Calculated properties

[rVV10] Ga7AlS8 (space group P3m1), +1% strain along [11-20], no Poisson relaxation: calculated direct band gap = 1.107 eV
[PET-OMAD-S (machine-learned potential)] CsKLi2ZrS4 (space group P2): mean atomic volume = 26.8 Å3/atom
[LDA+SOC] β-HgS (space group F-43m), +1% biaxial strain in the (001) plane: mean atomic volume = 24.4 Å3/atom; vs observed: unstrained HgS (F-43m): volume = 25.05 Å³/atom (diffraction)
[r²SCAN] ScNiAs (space group F-43m), lattice parameters set to ScPdAs values: lowest optical phonon frequency at Γ (imaginary shown as negative) = 145.2 cm⁻¹
[HSE] Sr2Mg2SiGe (space group P4mm), -1.5% axial strain in the [110] direction: strain energy = 1.539 meV/atom, uniaxial tensile stress (negative in compression) = -1.285 GPa
[GGA-PBEsol] KAgH2 (space group C2/m): lowest optical phonon frequency at Γ (imaginary shown as negative) = 36.18 cm⁻¹
[HSE] CdZn2STe2 (space group I-4m2), +3% strain along [001], no Poisson relaxation: mean nearest-neighbor separation = 2.593 Å, smallest first-neighbour distance of cadmium = 2.822 Å, longest Cd–neighbour distance in the first coordination sphere = 2.822 Å
[HSE] Ca3NbN3 (space group Cmcm): calculated direct band gap = 1.193 eV
[HSE] NaLi2BrI2 (space group I4/mmm), pressurized to 2 GPa: calculated direct band gap = 5.379 eV
[r2SCAN+SOC] Ba2SrSc (space group P4mm): average DOS within approximately ±0.2 eV of the Fermi level = 1.455 states/eV per atom, average vF = 1.952 10⁵ m/s
[r²SCAN] Mo2AlC MAX phase (space group P63/mmc): intrinsic resistivity at 300 K = 16.0 micro-ohm cm
[DD-r2SCANH] Ag2WTe4 (space group I-42m): calculated direct band gap = 1.295 eV
[r²SCAN] AgInSe2 (space group R-3m), ε_biax = +0.75% in the (11-20) plane: calculated VBM–CBM gap = 0.00 eV; vs observed: unstrained AgInSe2 (chalcopyrite, I-42d): band gap = 1.24 eV (direct)
[HSE] LaPdPb2Si (space group I4mm), lattice parameters set to LaPdGe2Si values (remark: without LO-TO splitting): top zone-centre optical mode = 499 cm⁻¹
[DFT-LDA] SnB2TiS6 (space group R-3) (remark: without LO-TO splitting): top zone-centre optical mode = 833 cm⁻¹
[GGA-PBEsol] InAlO3 (space group R3m), ε_biax = -3.6% in the (11-20) plane: calculated VBM–CBM gap = 2.29 eV
[DD-RSH-CAM] γ-CsPbI3 (space group Pnma), (001) in-plane biaxial strain of +1%, no out-of-plane cell relaxation: calculated direct band gap = 3.898 eV
[DFT-LDA] VRuCuAu (space group Pmmm): average DOS within approximately ±0.2 eV of the Fermi level = 0.783 states/eV per atom, degree of spin polarisation around EF = 26.08 %, largest atomic spin magnetic moment = 0.863 μB
[evGW0@r2SCAN] Zn5CdTe6 (space group P31m): calculated VBM–CBM gap = 2.45 eV
[GGA-PBEsol] BaO (space group P63/mmc), pressurized to 6 GPa: lowest optical phonon frequency at Γ (imaginary shown as negative) = 61.11 cm⁻¹
[GGA-PBEsol] KBiS2 (space group P-3m1): formation energy per atom = -0.80 eV per atom
[PET-OMat-S (machine-learned potential)] In3AlN2As2 (space group R3m) (remark: without LO-TO splitting): top zone-centre optical mode = 506 cm⁻¹
[MACE-MPA-0 (machine-learned potential)] SrSnO2 (space group Pmmn): formation energy per atom = -2.13 eV per atom
[GGA-PBEsol] YV2Al4 (space group I4/mmm): average DOS within approximately ±0.2 eV of the Fermi level = 0.598 states/eV per atom, G_Hill = 85.60 GPa, Young's modulus (Voigt–Reuss–Hill average) = 207.0 GPa, second-order elastic constant C11 = 203.3 GPa, second-order elastic constant C12 = 100.1 GPa, second-order elastic constant C13 = 54.53 GPa
[r2SCAN+D4+SOC] P8Se3S (space group P1) (remark: doubtful: it includes the strain energy of another functional's geometry): alloy formation enthalpy from the C2/m parent compounds P2Se and P2S = 0.307 meV/atom
[GGA-PBEsol] CdIn2HfO6 (space group R3): second-order elastic constant C13 = 109.8 GPa, second-order elastic constant C33 = 199.1 GPa, second-order elastic constant C44 = 47.70 GPa, VRH Poisson's ratio = 0.350, aggregate compressional wave velocity VP = 5.407 km/s, transverse sound velocity vt of the polycrystalline aggregate = 2.596 km/s
[BEEF-vdW] Ga2NP (space group P3m1): formation energy per atom = -0.19 eV per atom
[r²SCAN] Au2Zn (space group Cmc21): formation energy per atom = -0.15 eV per atom
[PET-OMat-S+D3(BJ) (machine-learned potential)] Ge5C3 (space group I-42m) (remark: without LO-TO splitting): top zone-centre optical mode = 654 cm⁻¹
[PBEsol+D3(BJ)] RbGaGeCl6 (space group P312) (remark: doubtful): orientationally averaged effective hole mass (harmonic average) = 6.376 m_e
[GGA-PBEsol] CaNiPdSi2 (space group I-4m2): B0 = 117 GPa
[GGA-PBEsol] Ba2SrIn2AsP3 (space group Cm): mean atomic volume = 27.6 Å3/atom